First-principles data

r2SCAN meta-GGA run on YHf2N3 (space group P-3m1, no. 164) finished: volume per atom = 12 Å³/atom
r2SCAN meta-GGA run on KCuSn2 (space group Cmcm, no. 63) finished: volume per atom = 28 Å³/atom
HSE06 hybrid DFT run on LiCoSbO4 (space group Imma, no. 74) finished: theoretical band gap = 2.9 eV
r²SCAN+D4 run on Pt5Ag7 (space group Pm, no. 6) finished: hyperbolic bandwidth = 0.00 eV, chroma in the L*a*b* color space = 5, lightness in CIE L*a*b* colour space = 82, CIELAB a* = 2, CIE 1976 colour parameter b* = 5, lowest principal plasma energy = 4.24 eV
r²SCAN+rVV10 run on Ti5NbC3 (0 0 1) surface (space group C2/m, no. 12) finished: surface formation energy = 2.8 J/m^2
r²SCAN+U run on Ce5V2O12 (space group C2/m, no. 12) finished: volume per atom = 14 Å³/atom
HSE06, on the structure from r²SCAN+rVV10, of the electrons alone, at long wavelengths run on Bi2TiO5 (space group Cmc21) finished: refractive index n (HSE06) = 2.219, Δn (HSE06) = 0.019
HSE06 hybrid DFT run on Cs2Sr(CO3)2 (space group R-3m, no. 166) finished: volume per atom = 18 Å³/atom
r2SCAN meta-GGA run on PaSc3Os4 (2 0 1) surface (space group P4/mmm, no. 123) finished: surface formation energy = 2.3 J/m^2
HSE06 hybrid DFT run on CaZnOS (calcium zinc oxysulfide) (space group P6_3mc, no. 186) finished: κph at 300 K along the most thermally conductive direction, from the BTE at the HSE06 level = 7.14 W/m-K
r2SCAN meta-GGA run on Ni6ZnSn (space group Fm-3m, no. 225) finished: largest local moment = 0.37 μ_B, saturation magnetization = 0.23 T, abs(P(EF)) = 62 %, energy gain of the FM state over the most stable alternative spin configuration = 18 meV per magnetic atom
r2SCAN meta-GGA run on Nb3P (space group Pm-3n, no. 223) finished: magnetic moment per atom = 0.0 μB/atom
HSE06 hybrid DFT run on Mg2ZnN2 (space group I4/mmm, no. 139) finished: κL along a at 300 K (HSE06, BTE) = 47.76 W/m-K, lattice contribution to the thermal conductivity along b at 300 K (Boltzmann transport, HSE06 hybrid functional) = 47.76 W/m-K, κL along c at 300 K (HSE06, phonon BTE) = 46.35 W/m-K, phonon mean free path at 50% cumulative lattice thermal conductivity at 300 K (BTE, HSE06) = 99.0 nm, average isotopically pure lattice thermal conductivity at 300 K (BTE, HSE06) = 55.20 W/m-K, proportion of heat-carrying phonon scattering due to 4-phonon interactions at 300 K (Peierls-Boltzmann equation, HSE06 hybrid functional) = 4.8 %
r2SCAN meta-GGA run on Sc2SbSe (space group Pmmn), (001) surface finished: WF = 3.6 eV
r2SCAN meta-GGA run on Ti2CN (space group P4/mmm) finished: crystal density = 5.17 g/cm³, energy above the convex hull of competing phases = 6 meV atom⁻¹, atomisation energy per atom = 6.94 eV/atom, density of states at the Fermi level = 0.31 per eV per atom
HSE06 hybrid DFT run on TiSnO4 (space group I4_1/amd, no. 141) finished: theoretical lowest direct bandgap = 3.99 eV
r2SCAN meta-GGA run on 9R-barium ruthenate (space group R-3m, no. 166) finished: E_form = -2.0 eV/atom
HSE06 hybrid DFT run on chalcopyrite copper aluminum disulfide finished: theoretical lowest direct bandgap = 3.14 eV [experiment: band gap = 3.5 eV (optical absorption and thermoreflectance)]
r²SCAN with the coupling to phonons run on Li2Cu7Zn3 (space group Fmmm, no. 69) finished: electronic heat capacity coefficient γel (r2SCAN functional) = 9.53 mJ/(mol K²)
r²SCAN+rVV10 run on rocksalt barium oxide (space group Fm-3m, no. 225) finished: maximum acousto-optic figure of merit M2 for longitudinal waves = 2.48 10⁻¹⁵ s³/kg, maximum Brillouin figure of merit n⁷p²/(ρv) = 67.0 10⁻⁹ m² s/kg, pressure derivative of the average refractive index (dn/dP) = 2.59 10⁻³ per GPa, largest stress-optical coefficient = 7.20 per TPa
r2SCAN meta-GGA run on KSr8 (space group I4/mmm), (100) surface finished: WF = 2.5 eV
r²SCAN, with independent particles run on La2Y2As3S (space group Cmmm) finished: Im(ñ) of the film at 193 nm = 2.07, Re(ñ) of the film at 193 nm = 2.08
r²SCAN+U run on alpha-Li4Zn(PO4)2 finished: crystal density = 2.91 g/cm³, energy above the convex hull of competing phases = 3 meV atom⁻¹
r²SCAN+rVV10 run on Ba3Pb2(BO3)3Cl (space group C222_1, no. 20) finished: E_form = -2.6 eV/atom
r2SCAN meta-GGA run on CaTaO2N (calcium tantalum oxynitride) (space group Pmc2_1, no. 26) finished: crystal density = 7.23 g/cm³, energy above the convex hull of competing phases = 1 meV atom⁻¹, atomisation energy per atom = 6.77 eV/atom
anisotropic Eliashberg theory in PBEsol run on anti-CdI2-type dititanium oxide finished: critical temperature within the anisotropic Migdal–Eliashberg formalism = 0.0 K
r2SCAN meta-GGA run on Na5SbO5 (space group C2/m, no. 12) finished: volume per atom = 13 Å³/atom
Boltzmann equation in r²SCAN, with S's mass set to 127.6 run on Y2Se2S (space group Immm, no. 71), temperature: 300, mass of: S, mass: 127.6 finished: κl,avg (300 K, BTE, r2SCAN, mass of one element modified) = 6.89 W/m-K, lattice thermal conductivity along the most conductive direction at 300 K (BTE, r2SCAN, atomic mass of one element changed) = 9.15 W/m-K, κ_lat along the lowest-conductivity axis (T = 300 K, BTE, r²SCAN, mass of one atomic species changed) = 3.92 W/m-K, ratio of maximum to minimum directional lattice thermal conductivity at 300 K from the Boltzmann transport equation with r2SCAN and an altered atomic mass for one element = 2.34, κ_lat (avg., isotopically pure, 300 K, r2SCAN-BTE, mass of one element modified) = 7.00 W/m-K, mean relative phonon linewidth at 300 K (BTE, r2SCAN, one element's mass changed) = 1.15 %
r2SCAN meta-GGA run on AcNiZn2 (space group Cmcm, no. 63) finished: bulk modulus B0 = 72 GPa
r²SCAN+U run on La2MgMnO6 (10-14) surface (space group R-3, no. 148) finished: ionization potential (IP) = 6.2 eV
r2SCAN meta-GGA run on Sc2RuAu (space group Fm-3m, no. 225) finished: magnetic moment per atom = 0.0 μB/atom
r²SCAN+rVV10 run on TaNb2B6 (space group P6/mmm), (10-13) surface finished: WF = 4.4 eV